crystal	symmetry	case	functional	remark	result	expt.
NbZrHf<sub>2</sub>N<sub>4</sub>	Cmmm	-	r2SCAN	-	density of states within about 0.4 eV of the Fermi level 0.346 states/eV per atom	-
NbP (11-20)	P-6m2	9.9 Å thick film	PBEsol+SOC	-	calculated band gap 0.0 eV	bulk NbP (I41md): band gap 0 eV (a metal, no gap)
W<sub>3</sub>NbS<sub>8</sub>	P-6m2	Se substituting for S (site 3 of 4), 1/24 substitution	LDA	doubtful	density of states within about 0.4 eV of the Fermi level 0.187 states/eV per atom	-
WVSi<sub>4</sub> (110)	C2/m	5.9 Å thick film	PBE	-	mean distance to the nearest neighbour 2.510 Å; distance between the film's outermost nuclei 4.676 Å; shortest distance between two atoms 2.485 Å	-
hcp Ag (10-10)	-	7.4 Å thick film	WC	-	density of states within about 0.2 eV of the Fermi level 0.295 states/eV per atom	-
fcc Li	-	-	PBE	-	volume 20 Å³/atom	volume 21.35 Å³/atom (diffraction)
TaSiC2	R3m	(11-20) surface, 4.8 Å film	PBEsol	-	density of states within about 0.2 eV of the Fermi level 0.285 states/eV per atom	-
InScO<sub>3</sub>	R3c	-	PBE	-	mean electron mass 0.40 m_e	-
SnNiAg<sub>2</sub>	P4/nmm	-	PET-OMat-S (machine-learned potential)	-	shear modulus (Hill average) 17.90 GPa; Young's modulus (Hill average) 50.37 GPa; elastic constant C11 133.8 GPa; elastic constant C12 55.75 GPa; elastic constant C13 87.96 GPa; elastic constant C33 90.08 GPa	-
CaGeN2	I-42d	(110) surface, 5.7 Å film	PBE+D3(BJ)	-	electron affinity 2.5 eV	-
WNbSe<sub>3</sub>Te	P3m1	Sb substituting for Se (site 2 of 3), 1/12 substitution	PBE+D3(BJ)	-	lattice constant a 3.353 Å; lattice constant c 13.32 Å; mean distance from the doped site to its 3 nearest neighbours 2.850 Å; change in volume per atom 0.131 %	-
NiCoAsP	Pmm2	-	PBEsol	-	density 7.277 g/cm³; mean distance to the nearest neighbour 2.318 Å; lattice constant a 3.469 Å; lattice constant b 4.916 Å; lattice constant c 5.984 Å; mean distance from As to its 6 nearest neighbours 2.371 Å	-
In<sub>3</sub>Al<sub>2</sub>ScN<sub>6</sub> (010)	C2/m	9.4 Å thick film	PBEsol	-	mean distance to the nearest neighbour 2.044 Å; distance between the film's outermost nuclei 8.180 Å; shortest distance between two atoms 1.940 Å	-
NiPtSi<sub>2</sub> (010)	Pmc2<sub>1</sub>	17.3 Å thick film	PET-OMat-S (machine-learned potential)	-	surface energy 1.8 J/m2	-
ZrPbBr<sub>6</sub>	P312	atomically thin sheet, 2L	HSE06@PBE	-	calculated smallest direct gap 3.971 eV	-
TlAgLu<sub>2</sub>	Fm-3m	Au substituting for Ag, 25% Au doping	PBEsol	-	density of states within about 0.4 eV of the Fermi level 0.719 states/eV per atom	-
Li2CN2	I4/mmm	(100) surface, 7.4 Å film	PBE	-	mean distance to the nearest neighbour 1.549 Å; distance between the film's outermost nuclei 5.447 Å; shortest distance between two atoms 1.237 Å	-
MoSeTe	P-6m2	neutral Mo-on-Te antisite, 24-atom cell	PBE	-	calculated gap between filled and empty levels 0.000 eV	-
D022 VAl3	I4/mmm	-	WC	-	density of states within about 0.2 eV of the Fermi level 0.250 states/eV per atom; mean Fermi velocity 2.000 10⁵ m/s	-
ordered In<sub>0.5</sub>Al<sub>0.25</sub>Ga<sub>0.25</sub>Sb<sub>0.75</sub>As<sub>0.25</sub>	P1	Sn substituting for In (next to 1 As and 3 Sb), 1/8 substitution	r2SCAN	-	lattice constant a 4.428 Å; lattice constant b 7.654 Å; lattice constant c 7.660 Å; mean distance from the doped site to its 4 nearest neighbours 2.795 Å; change in volume per atom 1.021 %	-
ordered GaTe<sub>0.25</sub>Se<sub>0.75</sub>	P3m1	-	HSE06@PBE	-	calculated widest gap near the Fermi level 1.066 eV; calculated gap between filled and empty levels 1.066 eV	-
MgAgAs-type SnAuSc (110)	-	9.2 Å thick film	HSE06	-	ionization energy 4.0 eV	-
Co<sub>3</sub>O<sub>4</sub>	I4<sub>1</sub>/amd	neutral Co vacancy (6-fold site), Co-rich environment, 28 atoms per supercell	PW91	doubtful: it includes the strain energy of another functional's geometry	defect formation energy -0.9 eV	-
AlPdY	P31m	neutral Al vacancy, 27 atoms per supercell, pure elements as reference	PBEsol	-	defect formation energy 2.0 eV	-